[r2SCAN+D3(BJ)-ATM] CuBiH4 [Cmmm, orthorhombic], at 4 GPa (remark: doubtful: it relaxed to a cell whose proportions differ from the given one's by over 8%): volume = 10.5 A^3/atom
[revPBE] ordered Hf0.5Zr0.5C [R-3m, rhombohedral]: average DOS within approximately ±0.4 eV of the Fermi level = 0.153 states/eV per atom
[PET-OMat-S (machine-learned potential)] LaScAl2O6 [R32, rhombohedral], at 7.5 GPa: volume = 10.1 A^3/atom
[DFT (PBEsol)] Co4B3 [C2/c, monoclinic], at 10 GPa (remark: doubtful: the average over energy may be far from the value at the Fermi level itself, and can even change the other way): average DOS within approximately ±0.4 eV of the Fermi level = 0.897 states/eV per atom
[PBE+D3(BJ)] NbPtSe2Te2 [P2/m, monoclinic], at 0.5 GPa: lattice parameter along the a axis = 5.735 angstrom, length of lattice vector b = 3.677 angstrom, c-axis length = 6.736 angstrom, theoretical density = 8.204 g cm⁻³, mean nearest-neighbour distance = 2.631 angstrom, smallest first-neighbour distance of tellurium = 2.691 angstrom
[PET-OMAD-S (machine-learned potential)] VWSi4 [Cmmm, orthorhombic], -0.5% uniaxial strain along [100]: energy relative to the unstrained structure = 0.402 meV per atom, uniaxial stress (+ tensile, − compressive) = -1.993 GPa
[DFT (PBE)] Na5SbF2 [P4/mmm, tetragonal], at 12 GPa: average DOS within approximately ±0.2 eV of the Fermi level = 0.253 states/eV per atom
[PBE0@PBE] InGaN2 [P3m1], -3% uniaxial strain along [11-20]: computed band gap Eg = 1.86 eV [experiment: In0.5Ga0.5N (alloy, wurtzite, P63mc): band gap 1.75 eV (film, 295 K, optical absorption)]